Calculated properties

At the PBEsol level, Cs₃IrH₆ (space group Fm-3m, cubic) shows a bulk modulus of 24 GPa.
At the PBEsol level, KI (space group Fm-3m) shows a bulk modulus of 13 GPa. As measured, KI (Fm-3m) has a bulk modulus of 12.7 GPa (4.2 K).
According to PBEsol, InGa₃AlSb₅ (space group Cm, monoclinic) has a bulk modulus of 50 GPa.
According to SevenNet-l3i5 (machine-learned potential), Ta5Nb2 (space group I4/mmm) has a bulk modulus of 192 GPa.
At the SevenNet-0 (machine-learned potential) level, Ti₃Mo₂Ni (space group P4/mmm, tetragonal) shows a bulk modulus of 179 GPa.
At the PET-OMat-S (machine-learned potential) level, ordered Cd₀.₇₅Hg₀.₂₅Se (space group Amm2, orthorhombic) shows a bulk modulus of 43 GPa.
At the r²SCAN level, Tl3Sb2AsTe6 (space group C2/m) shows a bulk modulus of 34 GPa.
According to r²SCAN, ZrMnZn₄ (space group F-43m, cubic) has a bulk modulus of 98 GPa.
According to EAM (force field), FePt₂Ni₂ (space group R3m, rhombohedral) has a bulk modulus of 184 GPa.
At the PBEsol level, Sc₄Zn₃Al (space group R-3m, rhombohedral) shows a bulk modulus of 83 GPa.
At the rVV10 level, ZrBrCl (space group P2₁/m, monoclinic) shows a bulk modulus of 33 GPa.
At the vdW-DF-cx level, rock salt MgSe (space group Fm-3m, cubic) shows a bulk modulus of 61 GPa. Measurements on it find a bulk modulus of 62.8 GPa (powder, energy-dispersive X-ray diffraction under pressure).
At the MACE-MPA-0 (machine-learned potential) level, MnAgIn₂Se₂S₂ (space group Fmm2, orthorhombic) shows a bulk modulus of 41 GPa.
According to PET-OMat-S+D3(BJ) (machine-learned potential), BaScCuSe₃ (space group P2₁/m, monoclinic) has a bulk modulus of 52 GPa.
According to HSE06, Sc₄SbP₂S (space group Cmmm, orthorhombic) has a bulk modulus of 95 GPa.
According to r²SCAN, Y₂Sc₂GeBiTe₂ (space group P2/m, monoclinic) has a bulk modulus of 63 GPa.
According to SevenNet-0 (machine-learned potential), Sr4Ni4Sn2SiGe5 (space group Cm) has a bulk modulus of 67 GPa.
According to MACE-MPA-0 (machine-learned potential), Sc3Zr3MnBiSb (space group P-6) has a bulk modulus of 63 GPa.
At the PET-OMat-S (machine-learned potential) level, Ti₆Fe₂Co₃Ir (space group I4mm, tetragonal) shows a bulk modulus of 168 GPa.
According to PBEsol, Sc₅RhAg₄ (space group P4/mmm, tetragonal) has a bulk modulus of 102 GPa.
According to PBEsol, CaGaBSnO6 (space group R3) has a bulk modulus of 107 GPa.
At the PET-OMAD-S (machine-learned potential) level, TiCuAl2 (space group R-3m) shows a bulk modulus of 102 GPa.
At the PBEsol level, CsAuTeSe₂ (space group C2/c, monoclinic) shows a bulk modulus of 17 GPa.
According to PET-MAD-S 1.6 (machine-learned potential), HfTa₂Si₂ (space group P4/mbm, tetragonal) has a bulk modulus of 165 GPa.